Simulation summary

Crystal, Space group, Case, Functional, Remark, Result, lab value
hexagonal InGaO₃, P6₃/mmc, "substitutional Ni on the In site (Ni_In), substitution level 1/6", r²SCAN, -, length of lattice vector a 3.296 Å; lattice constant c 11.99 Å; mean dopant-site bond length (CN = 6) 2.022 Å; atomic volume change ΔΩ/Ω0 -2.656 %, -
Ni2SeS3, -, sheet, HSE06, -, length of lattice vector a 6.663 Å; geometric thickness (center to center of the outermost atoms) 2.712 Å, -
Ba4AsSe2, Cmcm, -, r²SCAN, -, length of lattice vector a 4.645 Å; lattice parameter b 15.32 Å; lattice constant c 15.45 Å; mass per unit volume 4.726 g/cm³; average distance from each atom to its closest neighbor 3.231 Å; closest atom–atom distance 3.206 Å, -
C11b Cr₂Al, -, -, r²SCAN, -, length of lattice vector a 2.929 Å; lattice constant c 8.641 Å, a = 3.01 Å (MoSi2 type)
MgNbCo2, -, "(110) film, about 9 Å thick", PBEsol, -, length of lattice vector a 4.277 Å; lattice parameter b 6.083 Å; average distance from each atom to its closest neighbor 2.485 Å; geometric thickness (center to center of the outermost atoms) 6.786 Å, -
Mg₅Al₉, R-3m, "substitutional Pb on the Al site (Pb_Al) (site 1 of 3), substitution level 1/36", r²SCAN, -, length of lattice vector a 5.341 Å; lattice constant c 32.80 Å; mean dopant-site bond length (CN = 6) 3.042 Å; atomic volume change ΔΩ/Ω0 1.414 %, -
orthorhombic perovskite potassium niobium oxide, -, "substitutional Hf on the K site (Hf_K), 25% Hf doping", r²SCAN, -, length of lattice vector a 3.969 Å; lattice parameter b 5.627 Å; lattice constant c 5.628 Å; mean dopant-site bond length (CN = 12) 2.567 Å; atomic volume change ΔΩ/Ω0 -3.424 %, -
C15 TiCo₂, Fd-3m, "substitutional Ag on the Ti site (Ag_Ti), substitution level 1/16", PBEsol, -, length of lattice vector a 6.557 Å; mean dopant-site bond length (CN = 16) 2.759 Å; atomic volume change ΔΩ/Ω0 0.180 %, -
LiMgPdSn-type TiFeCoSn, -, -, r²SCAN, doubtful, length of lattice vector a 6.074 Å; mass per unit volume 8.338 g/cm³; average distance from each atom to its closest neighbor 2.630 Å; closest atom–atom distance 2.630 Å, "a = 6.069 Å (polycrystal, 295 K, powder XRD)"
Sr₂Mg₂SiGe, P4mm, "substitutional Pb on the Mg site (Pb_Mg), substitution level 1/8", r²SCAN, -, length of lattice vector a 4.578 Å; lattice constant c 7.593 Å; mean dopant-site bond length (CN = 4) 2.958 Å; atomic volume change ΔΩ/Ω0 2.045 %, -
Mn₃Rh₂Se₈, C2/m, -, r²SCAN, not the ground state, length of lattice vector a 12.61 Å; lattice parameter b 7.281 Å; lattice constant c 6.537 Å; mass per unit volume 5.871 g/cm³; average distance from each atom to its closest neighbor 2.505 Å; angle β between the conventional lattice vectors a and c 109.2 deg, -
URuSi, Pnma, "substitutional Lu on the U site (Lu_U), substitution level 1/8", PBEsol, "doubtful: the cells may be in different spin or electronic states, so their differences needn't come from the stated change", length of lattice vector a 7.275 Å; lattice parameter b 4.065 Å; lattice constant c 6.679 Å; mean dopant-site bond length (CN = 13) 3.011 Å; atomic volume change ΔΩ/Ω0 1.577 %, -
HfZrCSb, P-3m1, -, r²SCAN, -, length of lattice vector a 3.440 Å; lattice constant c 13.80 Å, -
ilmenite-type zinc metatitanate, -, "substitutional Hg on the Zn site (Hg_Zn), substitution level 1/8", r²SCAN, -, length of lattice vector a 5.110 Å; lattice constant c 13.99 Å; mean dopant-site bond length (CN = 6) 2.319 Å; atomic volume change ΔΩ/Ω0 2.366 %, -
WCo₈, I4/mmm, "substitutional Zn on the Co site (Zn_Co) (next to 10 Co and 2 W), substitution level 1/24", r²SCAN, -, length of lattice vector a 7.563 Å; lattice constant c 3.570 Å; mean dopant-site bond length (CN = 12) 2.571 Å; atomic volume change ΔΩ/Ω0 0.556 %, -
SnGe₅SeTe₅, P1, -, PBEsol, -, length of lattice vector a 4.169 Å; lattice parameter b 7.237 Å; lattice constant c 11.30 Å, -
Mg₃CdSn₂O₈, Imm2, "substitutional Cl on the O site (Cl_O) (next to 1 Cd, 2 Mg and 1 Sn), substitution level 1/16", r²SCAN, -, length of lattice vector a 6.301 Å; lattice parameter b 6.379 Å; lattice constant c 8.838 Å; mean dopant-site bond length (CN = 4) 2.542 Å; atomic volume change ΔΩ/Ω0 4.517 %, -
SrAu₂Ag₂, I4/mmm, "substitutional Pb on the Ag site (Pb_Ag), substitution level 1/10", r²SCAN, -, length of lattice vector a 4.205 Å; lattice constant c 13.05 Å; mean dopant-site bond length (CN = 8) 2.980 Å; atomic volume change ΔΩ/Ω0 1.867 %, -
Ba₃Mg₃In₂Ga, P-62m, -, PBEsol, -, length of lattice vector a 8.005 Å; lattice constant c 5.046 Å; mass per unit volume 4.651 g/cm³; average distance from each atom to its closest neighbor 3.211 Å; mean interatomic distance between gallium and its 9 nearest neighbouring atoms 3.201 Å, -
WPt₂, Immm, "substitutional In on the Pt site (In_Pt), 25% In doping", r²SCAN, -, length of lattice vector a 2.747 Å; lattice parameter b 4.099 Å; lattice constant c 8.520 Å; mean dopant-site bond length (CN = 12) 2.844 Å; atomic volume change ΔΩ/Ω0 5.396 %, -
γ-TaNO, -, -, r²SCAN, -, length of lattice vector a 13.09 Å; lattice parameter b 3.864 Å; lattice constant c 6.732 Å; mass per unit volume 8.639 g/cm³; average distance from each atom to its closest neighbor 1.947 Å; angle β between the conventional lattice vectors a and c 107.7 deg, "a = 12.931, b = 3.874, c = 6.698 Å (powder X-ray diffraction, on the paper's own axes)"
BaScAgS2Se, Cmcm, "Mg substituting for Ag, 1 in 6", r²SCAN, -, length of lattice vector a 4.052 Å; lattice parameter b 13.93 Å; lattice constant c 10.26 Å; mean dopant-site bond length (CN = 4) 2.415 Å; atomic volume change ΔΩ/Ω0 0.363 %, -
ScPt6Al, P4/mmm, -, r²SCAN, -, length of lattice vector a 3.945 Å; lattice constant c 7.831 Å, -
YNb₂Pd₉, I4/mmm, -, r²SCAN, -, length of lattice vector a 3.968 Å; lattice constant c 24.36 Å, -
InGa₃P₂As₂, Amm2, "substitutional Se on the As site (Se_As), substitution level 1/8", r²SCAN, -, length of lattice vector a 4.057 Å; lattice parameter b 7.990 Å; lattice constant c 11.38 Å; mean dopant-site bond length (CN = 4) 2.596 Å; atomic volume change ΔΩ/Ω0 0.970 %, -
InAl3As2Sb2, P3m1, -, HSE06, -, length of lattice vector a 4.241 Å; lattice constant c 14.04 Å; mass per unit volume 4.472 g/cm³; average distance from each atom to its closest neighbor 2.577 Å; closest atom–atom distance 2.480 Å, -
Sc₄Al₄SO₁₁, P1, long dopant–dopant distance, HSE06, -, length of lattice vector a 7.416 Å; lattice parameter b 7.294 Å; lattice constant c 7.394 Å; d_min(S–S) 4.426 Å, -
L12 VPd₃, -, -, r²SCAN, -, length of lattice vector a 3.880 Å, -
Sc₂Rh₄ZnIn, C2/m, -, r²SCAN, -, length of lattice vector a 7.700 Å; lattice parameter b 4.451 Å; lattice constant c 7.716 Å; mass per unit volume 9.081 g/cm³; average distance from each atom to its closest neighbor 2.660 Å; mean interatomic distance between indium and its 8 nearest neighbouring atoms 2.749 Å, -
FeGa4Al, I4/mcm, "Ge substituting for Al, 1 in 4", PBEsol, -, length of lattice vector a 6.260 Å; lattice constant c 9.382 Å; mean dopant-site bond length (CN = 2) 2.290 Å; atomic volume change ΔΩ/Ω0 0.407 %, -
TaPd₂, Immm, -, r²SCAN, -, length of lattice vector a 2.891 Å; lattice parameter b 3.821 Å; lattice constant c 8.443 Å; mass per unit volume 14.02 g/cm³; average distance from each atom to its closest neighbor 2.771 Å; closest atom–atom distance 2.771 Å, "a = 2.896, b = 3.79, c = 8.397 Å (diffraction, on the paper's own axes)"
SnGa4S7, Pc, "P substituting for S (site 4 of 7), 1 in 14", r²SCAN, -, length of lattice vector a 7.201 Å; lattice parameter b 6.466 Å; lattice constant c 12.66 Å; mean dopant-site bond length (CN = 3) 2.336 Å; atomic volume change ΔΩ/Ω0 0.581 %, -